{"compound": "Sr3GaPO3", "space_group": "No. 194", "method": "r2SCANh", "calculated smallest valence-to-conduction band gap at the same k-point [eV]": 1.701}
{"compound": "ScIn2AlN4", "space_group": "R-3m", "method": "r²SCAN", "calculated smallest valence-to-conduction band gap at the same k-point [eV]": 2.271}
{"compound": "Cd2Sn2AsP3", "space_group": "No. 5", "method": "evGW@r2SCAN", "calculated smallest valence-to-conduction band gap at the same k-point [eV]": 0.848}
{"compound": "NbOsSb", "space_group": "F-43m", "method": "HSE", "calculated smallest valence-to-conduction band gap at the same k-point [eV]": 2.297, "hole effective mass (harmonic mean over directions) [m_e]": 0.488}
{"compound": "AcSCl", "space_group": "No. 216", "system": "(111) biaxial strain, ε = +1%", "method": "GGA-PBEsol", "calculated smallest valence-to-conduction band gap at the same k-point [eV]": 3.695}
{"compound": "arsenopyrite-type FeSbS", "method": "HSE", "calculated smallest valence-to-conduction band gap at the same k-point [eV]": 1.765}
{"compound": "Pb6ZnTe7", "space_group": "No. 139", "method": "HISS+SOC", "calculated smallest valence-to-conduction band gap at the same k-point [eV]": 0.487}
{"compound": "GaAlN2", "space_group": "No. 129", "method": "SCAN0", "calculated smallest valence-to-conduction band gap at the same k-point [eV]": 4.774}
{"compound": "Mg2Nb2O7", "space_group": "No. 12", "method": "GGA-PBEsol", "calculated smallest valence-to-conduction band gap at the same k-point [eV]": 3.533}
{"compound": "Rb2HgSe2", "space_group": "No. 139", "system": "constrained to the K2HgSe2 lattice", "method": "HSE", "calculated smallest valence-to-conduction band gap at the same k-point [eV]": 2.610}
{"compound": "TaRuAs", "space_group": "No. 216", "system": "constrained to the VRuAs lattice", "method": "HSE12s", "calculated smallest valence-to-conduction band gap at the same k-point [eV]": 2.603}
{"compound": "Se2S", "space_group": "C2", "system": "-1.2% biaxial strain in the (010) plane", "method": "r2SCAN+D3(BJ)", "calculated smallest valence-to-conduction band gap at the same k-point [eV]": 1.849}
{"compound": "In5Sb3Te3", "space_group": "No. 25", "method": "sX-LDA", "calculated smallest valence-to-conduction band gap at the same k-point [eV]": 0.241}
{"compound": "Cs2KInI4", "space_group": "P2/m", "method": "r²SCAN", "calculated smallest valence-to-conduction band gap at the same k-point [eV]": 3.336}
{"compound": "GeF4", "space_group": "I-43m", "method": "mBEEF", "calculated smallest valence-to-conduction band gap at the same k-point [eV]": 6.759}
{"compound": "FrLaO2", "space_group": "No. 194", "method": "HSE", "calculated smallest valence-to-conduction band gap at the same k-point [eV]": 4.132}
{"compound": "Al4Se3S", "space_group": "No. 8", "method": "DD-r2SCANH", "calculated smallest valence-to-conduction band gap at the same k-point [eV]": 2.710}
{"compound": "CoI3", "space_group": "No. 148", "system": "at a pressure of 1.5 GPa", "method": "HSE", "calculated smallest valence-to-conduction band gap at the same k-point [eV]": 1.685}
{"compound": "CaMgTe2", "space_group": "No. 166", "method": "ωB97X", "calculated smallest valence-to-conduction band gap at the same k-point [eV]": 7.404}
{"compound": "CsK2BiO4", "space_group": "No. 121", "system": "at a pressure of 5 GPa", "method": "DD-RSH-CAM", "calculated smallest valence-to-conduction band gap at the same k-point [eV]": 5.574}
{"compound": "Cu2ZnI4", "space_group": "No. 111", "lab value": "Cu2ZnI4 (I-42m): band gap = 3.1 eV (film, optical absorption)", "method": "HSE", "calculated smallest valence-to-conduction band gap at the same k-point [eV]": 2.756}
{"compound": "GaAl2N3", "space_group": "No. 186", "system": "(0001) biaxial strain, ε = -1%", "lab value": "GaAl2N3 (alloy, P63mc): band gap = 4.87 eV (film, optical transmittance and reflectance)", "method": "AM05", "calculated smallest valence-to-conduction band gap at the same k-point [eV]": 3.186}
{"compound": "SrO3", "space_group": "No. 41", "system": "under +1.5% shear between [100] and [010]", "method": "M11", "calculated smallest valence-to-conduction band gap at the same k-point [eV]": 10.21}
{"compound": "TeAsCl", "space_group": "No. 156", "method": "HSE06+D3", "calculated smallest valence-to-conduction band gap at the same k-point [eV]": 1.818}
{"compound": "CaCd2Sb2", "space_group": "No. 164", "system": "at a pressure of 4 GPa", "method": "r²SCAN", "calculated smallest valence-to-conduction band gap at the same k-point [eV]": 0.786}
{"compound": "Li2HgPbO4", "space_group": "No. 121", "method": "r2SCANh", "calculated smallest valence-to-conduction band gap at the same k-point [eV]": 1.493}
{"compound": "Zn7S4Se3", "space_group": "No. 160", "method": "AK13", "calculated smallest valence-to-conduction band gap at the same k-point [eV]": 2.917}
{"compound": "CaTlO6Br", "space_group": "No. 149", "system": "constrained to the CaTlO6I lattice", "method": "RS-DDH+SOC", "calculated smallest valence-to-conduction band gap at the same k-point [eV]": 2.949}
{"compound": "wurtzite aluminum monophosphide", "space_group": "No. 186", "system": "at a pressure of 1 GPa", "lab value": "AlP (zincblende, F-43m) at ambient pressure: smallest direct gap = 3.63 eV (at zone centre, extrapolated to 0 K)", "method": "rSCAN", "calculated smallest valence-to-conduction band gap at the same k-point [eV]": 2.889}
{"compound": "In2GaP3", "space_group": "No. 156", "method": "TASK", "calculated smallest valence-to-conduction band gap at the same k-point [eV]": 1.524}
{"compound": "KAuSe2O8", "space_group": "P-1", "method": "HSE", "calculated smallest valence-to-conduction band gap at the same k-point [eV]": 3.900}
{"compound": "ruthenium diselenide", "space_group": "No. 12", "system": "under +2.4% shear between [001] and [010]", "method": "r2SCAN+D3(BJ)", "calculated smallest valence-to-conduction band gap at the same k-point [eV]": 0.315}